Computed values

rev-vdW-DF2 gives trigonal Al2S2Se in P-3m1 an average volume per atom of 22.4 Å³/atom.
GGA-PBEsol predicts that trigonal yttrium scandium indium nitride (YScInN3) in P3m1 ((10-10)-plane biaxial strain: +1.6%, cell clamped out of plane) has a minimum optical phonon frequency ω_min at the Γ point (imaginary modes negative) of 90.88 cm⁻¹, an average ε∞ of 9.522 and an orientationally averaged refractive index in the long-wavelength limit of 3.086.
r2SCAN+rVV10 gives trigonal ordered Ga0.25Al0.75As in P-3m1 ((11-20)-plane biaxial strain: -3.6%) a density of electronic states g(E) within roughly 0.2 eV on either side of the Fermi level of 0.240 states/eV per atom.
rev-vdW-DF2 predicts that monoclinic Cu3GeO4 in C2/m has a computed band gap of 0.00 eV.
GW (G0W0 from PBE) predicts that trigonal scandium gallium aluminum nitride (ScGaAlN3) in P3m1 has a computed band gap of 2.59 eV.
MACE-MPA-0 (machine-learned potential) gives diamond-cubic germanium in Fd-3m a Voigt–Reuss–Hill shear modulus of 42.89 GPa, a VRH Young's modulus of 107.8 GPa, an elastic stiffness constant C11 of 113.8 GPa, an elastic stiffness constant C12 of 53.97 GPa, an elastic stiffness constant C44 of 54.63 GPa and a ν_VRH of 0.257. In experiments on it, the shear modulus is 52 GPa (300 K), the Young's modulus is 128 GPa, the C11 is 128.5 GPa, the C12 is 49.23 GPa, the C44 is 67 GPa (cubic, single crystal, 298 K, adiabatic) and the Poisson's ratio is 0.207 (isotropic average of measured elastic constants).
LDA gives zinc blende gallium nitride a formation energy from the elements of -0.80 eV atom⁻¹. As measured, GaN (P63mc) has a formation enthalpy of -160 kJ/mol (298 K, thermochemical tables).
GGA-PBE gives CuAu-ordered Ga0.5Al0.5As in P-4m2 an average volume per atom of 23.7 Å³/atom.
GGA-PBE predicts that rhombohedral Ga4P2AsSb in R3m has a formation energy from the elements of -0.28 eV atom⁻¹.
LAK predicts that hexagonal WN (tungsten mononitride) in P6_3/mmc (uniaxial strain ε = +2.25% along [1-100]) has a computed band gap of 0.00 eV.
PBE+U predicts that Gd6Rh7Ga8Sn8 in Fm-3m has an a-axis lattice constant of 13.24 angstrom.
GGA-PBEsol predicts that orthorhombic ordered Ta0.5Nb0.5P in Imm2 ((001)-plane biaxial strain: +0.8%) has a computed band gap of 0.00 eV.
GGA-PBE predicts that orthorhombic niobium titanium silicide (NbTiSi4) in F222 has a density of electronic states g(E) within roughly 0.2 eV on either side of the Fermi level of 0.259 states/eV per atom.
GGA-PBE gives cubic indium carbide (InC) in Fm-3m an elastic stiffness constant C44 of 53.64 GPa, a ν_VRH of 0.300, a polycrystalline longitudinal sound velocity of 5.215 km s⁻¹, a shear sound speed (polycrystalline) of 2.785 km s⁻¹ and a Debye temperature (elastic) of 382.0 K.
mBJ gives Y2O3 in Ia-3 (on the lattice of In2O3) a directionally averaged hole effective mass (harmonic mean) of 2.886 mₑ.
PET-OMAD-S (machine-learned potential) predicts that monoclinic In3SbSeTe5 in Cm has a minimum optical phonon frequency ω_min at the Γ point (imaginary modes negative) of 28.90 cm⁻¹.